* layered perovskite Sr2MoO4 (I4/mmm), on the lattice of Sr2SnO4: GGA-PBEsol magnetization M 0.18 Bohr magnetons per atom
* strontium manganese niobium oxide SrMn2Nb2O9 (Cmc21, orthorhombic): r²SCAN magnetization M 0.57 Bohr magnetons per atom
* CoTi2O4 (Fd-3m): r²SCAN magnetization M 0.14 Bohr magnetons per atom
* ordered VS0.5Se0.5Te (Cm, monoclinic): rVV10 magnetization M 0.28 Bohr magnetons per atom
* ordered Co2Si0.25Ge0.75 (P-6m2, hexagonal): GGA-PBE magnetization M 0.01 Bohr magnetons per atom
* Lu6Cr6Mn17 intermetallic (Fm-3m, cubic): GGA-PBE magnetization M 0.55 Bohr magnetons per atom
* body-centered cubic Ni: GGA-PBE magnetization M 0.52 Bohr magnetons per atom [measured: Ni (bcc, Im-3m): saturation moment per atom 0.52 μB (film under 3.5 nm thick on GaAs(001))]
* barium manganese antimonide BaMn2Sb2 (I4/mmm, tetragonal): GGA-PBE (remark: not the ground state) magnetization M 1.42 Bohr magnetons per atom
* CoIrAl2 intermetallic (P4/mmm, tetragonal): GGA-PBE magnetization M 0.07 Bohr magnetons per atom
* ordered CoW0.5Mo0.5O4 (P2, monoclinic), -3.6% [100] uniaxial strain: GGA-PBE magnetization M 0.50 Bohr magnetons per atom
* MoVS2Se2 (P3m1, trigonal): PBE+D3(BJ) magnetization M 0.13 Bohr magnetons per atom
* MnNi3 intermetallic (P4/mmm, tetragonal): GGA-PBE magnetization M 0.00 Bohr magnetons per atom [measured: MnNi3 (Cu3Au type, Pm-3m): saturation moment per atom 1.1 μB (0 K, ordered)]
* manganese germanide Mn3Ge (Pm-3n, cubic): GGA-PBEsol magnetization M 0.55 Bohr magnetons per atom [measured: Mn3Ge (D0_22, I4/mmm): saturation moment per atom 0.23 μB (298 K, composition Mn3.4Ge)]
* SnReS2Se2 (Cm, monoclinic): r²SCAN magnetization M 0.23 Bohr magnetons per atom
* potassium manganese selenide K6MnSe4 (P63mc, hexagonal), AFM stacking of FM (0001) layers: GGA-PBEsol magnetization M 0.00 Bohr magnetons per atom
* silver neodymium oxide AgNdO2 (I41/amd, tetragonal): r²SCAN magnetization M 0.75 Bohr magnetons per atom
* L12 Pd3Fe (Pm-3m): LAK magnetization M 1.08 Bohr magnetons per atom [measured: saturation moment per atom 1.06 μB (Cu3Au type, 300 K)]
* sodium manganese oxide NaMnO2 (P-1, triclinic), pressure: 4.5 GPa: HSE03 magnetization M 0.00 Bohr magnetons per atom
* vanadium nickel aluminum oxide VNi2AlO6 (R3, rhombohedral): BLYP magnetization M 0.40 Bohr magnetons per atom
* Fe3Ni5 intermetallic (Pmm2, orthorhombic), +0.5% equibiaxial strain in (001): DFT-LDA magnetization M 1.36 Bohr magnetons per atom
* cadmium chromium selenide CdCrSe2 (R3m, rhombohedral): GGA-PBE magnetization M 1.00 Bohr magnetons per atom
* AgVGe2O6 (C2/c, monoclinic): PBE+U magnetization M 0.20 Bohr magnetons per atom
* CoSbO4 (I-4m2, tetragonal), -1.6% equibiaxial strain in (100): GGA-PBE (remark: doubtful) magnetization M 0.16 Bohr magnetons per atom
* karelianite (V2O3), +3% [0001] uniaxial strain: r²SCAN magnetization M 0.80 Bohr magnetons per atom
* lanthanum cobalt aluminum oxide La2CoAlO6 (P4/mmm, tetragonal), +2% equibiaxial strain in (100): GGA-PBE (remark: doubtful: the k-mesh, or the interpolation on it, may be too coarse) magnetization M 0.02 Bohr magnetons per atom
* Fe2CoNi (Cm), at 5 GPa: GGA-PBEsol magnetization M 1.83 Bohr magnetons per atom
* FeCo3PtNi3 (P-4m2), +1.6% uniaxial strain along [001]: vdW-DF-C09 magnetization M 1.22 Bohr magnetons per atom
* TiCo intermetallic (Pm-3m, cubic): r²SCAN magnetization M 0.45 Bohr magnetons per atom
* IrCo2Ni intermetallic (P21/m, monoclinic): GGA-PBE magnetization M 0.97 Bohr magnetons per atom
* CoNiCu2 intermetallic (Pmm2, orthorhombic), +1% [001] uniaxial strain: r²SCAN magnetization M 0.58 Bohr magnetons per atom
* rokühnite (H4FeO2Cl2), +0.5% equibiaxial strain in (010): HSE magnetization M 0.44 Bohr magnetons per atom [measured: unstrained H4FeO2Cl2 (C2/m): saturation moment per atom 0.4722 μB (in a saturating field, 4 K, static-field magnetization)]
* nickel chromium oxide NiCrO4 (Cmcm, orthorhombic): PBE0 magnetization M 0.33 Bohr magnetons per atom